DFT results

Compound  Space group  System  Method  Remark  Result  experimental value
BaNiBiO6  P312  -  DFT-r2SCAN  without LO-TO splitting  highest phonon wavenumber at q = 0 (without LO–TO splitting) 600 cm⁻¹  -
Ca4BiTe2I  I4/mmm  -  PET-OMat-S (machine-learned potential)  -  atomic volume 33.9 Å3/atom  -
ordered Cd<sub>0.25</sub>Zn<sub>0.75</sub>S  #38  -0.8% biaxial strain in the (001) plane  DFT-PBEsol  -  theoretical E<sub>gap</sub> 1.60 eV  Cd0.25Zn0.75S (alloy, P63mc): band gap = 3.2 eV (film, optical absorption)
MnZn3Se4  P-43m  -  v2-sregTM  -  conduction-band effective mass 0.15 m₀  -
barium calcium gold antimonide BaCaAuSb  #216  -  DFT-PBEsol  doubtful  average high-frequency dielectric constant 28.46; directionally averaged long-wavelength refractive index 5.335  -
27R-SiC  R3m  +1% uniaxial strain along [0001]  DFT-r2SCAN  -  strain averaged over the two transverse directions -0.075 %  -
Cu-Ni-Co compound CuNi<sub>2</sub>Co<sub>3</sub>  #123  -  PBEsol+SOC  -  magnetization M 1.04 μ_B/atom  -
yttrium lithium silicide Y<sub>2</sub>LiSi<sub>2</sub>  #127  -  PET-OMAD-S (machine-learned potential)  -  heat of formation -0.72 eV/atom  -
barium bismuth oxide BaBi<sub>2</sub>O<sub>6</sub>  #162  -  DFT-PBEsol  without LO-TO splitting  highest phonon wavenumber at q = 0 (without LO–TO splitting) 554 cm⁻¹  -
yttrium palladium mercury germanide YPdHgGe<sub>2</sub>  #119  on the lattice of YPdZnGe2  DFT-HSE06  without LO-TO splitting  highest phonon wavenumber at q = 0 (without LO–TO splitting) 336 cm⁻¹  -
Ag<sub>2</sub>TeO<sub>4</sub>  #70  -  DFT-PBEsol  -  theoretical density 6.272 g/cm^3; mean nearest-neighbor separation 1.962 Å; a-axis lattice constant 6.244 Å; b-axis lattice constant 10.89 Å; unit-cell parameter c 12.69 Å; average of the 4 shortest interatomic distances from the Te site 1.855 Å  -
W-Ru-Ga compound WRu<sub>2</sub>Ga  #123  -  DFT-HSE06  -  elastic constant C<sub>13</sub> 240.7 GPa; elastic constant C<sub>33</sub> 374.8 GPa; elastic constant C<sub>44</sub> 161.6 GPa; VRH Poisson's ratio 0.313; v<sub>L</sub> (polycrystal) 5.735 km s⁻¹; v<sub>t</sub> (polycrystal) 2.993 km s⁻¹  -
lithium calcium silver bromide LiCa<sub>2</sub>AgBr<sub>6</sub>  #146  +4.5% uniaxial strain along [1-100], other dimensions held  DFT-r2SCAN  without LO-TO splitting  highest phonon wavenumber at q = 0 (without LO–TO splitting) 213 cm⁻¹  -
SnZn<sub>2</sub>GeP<sub>4</sub>  #82  on the lattice of Cd2SnGeP4  revPBE0  -  theoretical E<sub>gap</sub> 1.82 eV  -
cesium lithium gold fluoride CsLiAu<sub>2</sub>F<sub>8</sub>  #44  -  DFT-r2SCAN  without LO-TO splitting  highest phonon wavenumber at q = 0 (without LO–TO splitting) 615 cm⁻¹  -
strontium rhodium phosphide SrRhP  #194  -  DFT-HSE06  -  theoretical E<sub>gap</sub> 0.00 eV  -
Si<sub>2</sub>CGe  #122  -  DFT-HSE06  -  theoretical smallest direct gap 1.169 eV  -
SiSTe  #166  -0.75% biaxial strain in the (0001) plane  HSE06+D3(BJ)  -  mean density of states in a window of roughly ±0.2 eV centred on E<sub>F</sub> 0.253 states/eV per atom  -
YLa  P-6m2  -  DFT (LDA)  -  mean density of states in a window of roughly ±0.2 eV centred on E<sub>F</sub> 1.780 states/eV per atom; average v<sub>F</sub> 2.885 10⁵ m/s  -
lithium phosphide Li<sub>3</sub>P  #223  -  WC  -  atomic volume 13.5 Å3/atom  Li3P (P63/mmc): volume = 14.63 Å³/atom (167 K, diffraction)
Cs<sub>6</sub>OTeS  #156  -  optPBE-vdW  -  atomic volume 40.7 Å3/atom  -
Na<sub>2</sub>K<sub>2</sub>SiO<sub>4</sub>  #12  -  DFT-PBEsol  -  conduction-band effective mass 0.33 m₀  -
KLi4CuO2Se  P4/mmm  -  DFT-PBEsol  -  heat of formation -1.23 eV/atom  -
Cs4TlCl5  I4  +2.4% uniaxial strain along [100]  DFT-PBEsol  -  total (electronic + ionic) dielectric constant 10.1  -
chromium selenide CrSe<sub>2</sub>  #63  -  optPBE-vdW  -  magnetization M 0.00 μ_B/atom  -
cesium rubidium potassium sulfide CsRb<sub>2</sub>KS<sub>2</sub>  #115  +1.2% uniaxial strain along [100]  PBEsol+D3(BJ)  -  E(ε) − E(0) 0.308 meV per atom; stress along the uniaxial loading direction (positive for tension) 0.224 GPa  -
lithium silver lead chloride LiAgPb<sub>2</sub>Cl<sub>6</sub>  #146  -  DFT-PBEsol  -  total (electronic + ionic) dielectric constant 15.8  -
half-Heusler SnIrNb  -  -  PBEsol+DMFT  -  largest lasting magnetic moment of any d shell in the paramagnetic regime 0.061 μ_B; largest equal-time local magnetic moment of any d shell 1.709 μ_B  -
TaAg<sub>3</sub>Se<sub>2</sub>Te<sub>2</sub>  #35  -  DFT-PBEsol  -  atomic volume 29.8 Å3/atom  -
Ta-Fe compound Ta<sub>5</sub>Fe  #123  -1.2% biaxial strain in the (100) plane  DFT-r2SCAN  without LO-TO splitting  highest phonon wavenumber at q = 0 (without LO–TO splitting) 235 cm⁻¹  -
Cd5Se3Te2  Imm2  -0.8% biaxial strain in the (010) plane  DFT-r2SCAN  -  E(ε) − E(0) 0.882 meV per atom; average in-plane stress (tensile positive) -0.568 GPa  -
Ag-Cu compound Ag<sub>5</sub>Cu  #164  -  DFT-r2SCAN  -  heat of formation 0.06 eV/atom  -